Calculated properties

Within optB88-vdW, ZrGeSi2Te6 [R3] is found to have a volume of 31 Å³ per atom.
Within HSE06, trigonal In₃Ga₅O₉N₂ [P3m1, no. 156] is found to have a volume of 11 Å³ per atom.
tetragonal CaMgAlPN₄ [I-4, no. 82] was studied in r2SCAN, where its volume equals 11 Å³ per atom.
Within r2SCAN, hexagonal Zr₂W₃Re [P6₃/mmc, no. 194] is found to have a volume of 18 Å³ per atom.
Li24BeZn7P4 [P3m1] was studied in r2SCAN, where its volume equals 14 Å³ per atom.
Measurements on Hf3N4 (I-43d) find a volume of 10.75 Å³/atom (diffraction). Hf3N4 [C2/m] was studied in r2SCAN+rVV10, where its volume equals 13 Å³ per atom.
Within HSE06, trigonal Ni₆Cr₂O₉ [P-31m, no. 162] is found to have a volume of 9 Å³ per atom.
Within r2SCAN, orthorhombic TiFeP [Pnma, no. 62] is found to have a volume of 13 Å³ per atom.
Within r2SCAN+rVV10, triclinic CsRbKSnBS₅ [P-1, no. 2] is found to have a volume of 29 Å³ per atom.
Within r2SCANh, orthorhombic Pb₇PtTi₁₆O₄₀ [Amm2, no. 38] is found to have a volume of 14 Å³ per atom.
Within r2SCAN, hexagonal Zr₆PtSb₂ [P-62m, no. 189] is found to have a volume of 22 Å³ per atom.
orthorhombic CaCuSbS₃ [Pmn2₁, no. 31] was studied in r2SCAN+rVV10, where its volume equals 21 Å³ per atom.
orthorhombic ZnH(OH) [Pna2₁, no. 33] was studied in r2SCAN, where its volume equals 10 Å³ per atom.
rhombohedral Ir₃Pt₅P₃ [R3m, no. 160] was studied in r2SCAN, where its volume equals 15 Å³ per atom.
Ba32Y16CuO48F15 [Cm] was studied in r2SCAN, where its volume equals 19 Å³ per atom.
As measured, Bi2O3 (P-421c) has a volume of 16.91 Å³/atom (diffraction). Bi2O3 [P-421c] was studied in HSEsol, where its volume equals 17 Å³ per atom.
Within r2SCAN, cubic Sc₁₂Co₆Sb [Im-3, no. 204] is found to have a volume of 19 Å³ per atom.
Within r2SCAN, monoclinic Li₂Mg₃Ge₂Se₈ [P2₁/m, no. 11] is found to have a volume of 23 Å³ per atom.
Within r2SCAN+rVV10, RbCd2AlTe4 [I-42m] is found to have a volume of 34 Å³ per atom.
triclinic sodium pyrosulfate [P-1, no. 2] was studied in r2SCAN, where its volume equals 13 Å³ per atom.
orthorhombic SrBi₂O₄ [Pbam, no. 55] (spin polarisation off) was studied in r2SCAN+rVV10, where its volume equals 20 Å³ per atom.
Within r2SCAN+rVV10, rhombohedral Dy₂CF₂ [R-3m, no. 166] is found to have a volume of 15 Å³ per atom.
Within r2SCAN, trigonal MgAl₁₀O₁₅ [P3, no. 143] is found to have a volume of 9 Å³ per atom.
Within r2SCAN, Zr3AsSe [Pnma] is found to have a volume of 20 Å³ per atom.